Calculated properties

According to rVV10, monoclinic HfS2Se2Te2Zr2 in No. 5 has a ΔE_mix vs. C2 Hf3S2Se2Te2 and C2 Zr3S2Se2Te2 of 0.669 meV/atom.
In experiments on BN (F-43m), the volume is 5.91 Å³/atom (diffraction). At the SevenNet-0+D3(BJ) (machine-learned potential) level, wurtzite boron nitride shows a V/N of 6 Å³/atom.
At the RPBE level, neutral N in an interstitial position (N_i) in L12 Au3Pd (32-atom cell, Au-rich) (remark: doubtful: it includes the strain energy of another functional's geometry) shows a formation enthalpy of 3.7 eV.
Experiment gives MgO (rocksalt, Fm-3m) an electron affinity of 0.85 eV (300 K). At the SCAN level, the (001) surface of magnesia (8.5 Å film) shows an EA of 1.3 eV.